First-principles data

Compound & Symmetry & Case & Method & Remark & Result & measured \\
\hline
dhcp Pd(0001) slab & - & 11.3 Å thick & r2SCAN+rVV10 & doubtful: it includes the strain energy of another functional's geometry & surface energy 1.79 J/m2 & Pd (fcc, Fm-3m): mean surface energy = 2.1 J/m² \\
Co5NiP3 & Amm2 & - & PET-OMat-S (machine-learned potential) & - & transverse speed of sound in a polycrystal 3.104 km/s; elastic Debye temperature 470.4 K & - \\
BaHfPt2Bi2 & R3m & - & GGA-PBEsol & - & density of states within about 0.4 eV of the Fermi level 0.322 states/eV per atom & - \\
Ga$_2$Al$_3$Sb$_5$ & R3m & neutral Sb-on-Ga antisite ($\mathrm{Sb_{Ga}}$) (site 1 of 2), 30-atom supercell, elemental reference states & PBE+D3(BJ) & doubtful: it includes the strain energy of another functional's geometry & defect formation energy 1.62 eV & - \\
SrF$_2$ & - & (110) slab, ~8 Å thick, outermost Sr replaced by Ba & optB88-vdW & - & ionization energy 6.10 eV & - \\
Zn$_2$Al$_5$ & C2/m & Ga incorporated on the Zn sublattice ($\mathrm{Ga_{Zn}}$), 1 out of 10 & LDA & doubtful: it includes the strain energy of another functional's geometry & substitution energy 0.05 eV & - \\
β-Ga$_2$O$_3$ & C2/m & - & GGA-PBE & - & energy of formation -1.82 eV/atom & formation enthalpy = -1089 kJ/mol (298 K, Kubaschewski thermochemical tables) \\
NaNCO(11$\bar{2}$0) slab & R3m & 6.9 Å thick & r2SCAN+rVV10 & - & theoretical smallest direct gap 5.195 eV & - \\
SrCaHfZrO$_6$ & I$\bar{4}$ & - & MACE-MPA-0 (machine-learned potential) & - & highest zone-centre vibration of the computed cell 785.6 cm⁻¹ & - \\
1T-PtSe$_2$ & P$\bar{3}$m1 & atomically thin sheet, 2-layer slab & vdW-DF-C09 & - & cleavage energy 0.50 J/m2 & - \\
GdY$_5$ & Amm2 & - & SevenNet-l3i5 (machine-learned potential) & - & lowest optical phonon at the zone centre (negative if imaginary) 45.84 cm⁻¹ & - \\
Fe7Mo6 & R-3m & - & LDA & - & lattice constant a 4.652 Å; lattice constant c 25.19 Å & a = 4.75, c = 25.68 Å (D8_5 type) \\
BiSbSTe$_2$ & - & atomically thin sheet & GGA-PBE & doubtful & ionization energy 5.91 eV & - \\
GaAlAsSb & R3m & Pb incorporated on the Al sublattice ($\mathrm{Pb_{Al}}$), 1 out of 7 & LDA & - & theoretical widest gap near the Fermi level 0.363 eV; theoretical gap between filled and empty levels 0.000 eV & - \\
SnSSe & P6$_3$mc & atomically thin sheet, layer count 1 & LDA & doubtful & electron affinity 5.93 eV & - \\
anatase HfO$_2$(0 0 1) slab & - & 5.3 Å thick & GGA-PBE & - & theoretical smallest direct gap 3.956 eV & bulk HfO2 (phase not stated): smallest direct gap = 5.9 eV \\